When LiPtF6 (R-3) is calculated with revTPSS, the average volume per atom is 13 Å3/atom. We ran PBEsol+U on Ba3MgP2O (P4/mmm) and found that its average volume per atom is 31 Å3/atom. When ordered HgSe0.5Te0.5 (R3m) is calculated with LAK, the average volume per atom is 35 Å3/atom. When CsSnI2Br (P4/mmm) (+0.8% (001) biaxial strain) is calculated with DFT (LDA), the average volume per atom is 42 Å3/atom. We ran DFT (PBEsol) on LuYAl2O6 (P4/mmm) (at p = 16 GPa) and found that its average volume per atom is 9 Å3/atom. We ran revPBE on CSi2O6 (C2) and found that its average volume per atom is 11 Å3/atom. When La2BiSb3 (Aem2) (-3% (001) biaxial strain) is calculated with DFT (PBEsol), the average volume per atom is 29 Å3/atom. When V5B2Si T2 phase (+2.4% [100] uniaxial strain) is calculated with DFT (r2SCAN), the average volume per atom is 11 Å3/atom. Experimentally, unstrained V5B2Si (I4/mcm) has a volume of 11.38 Å³/atom (diffraction).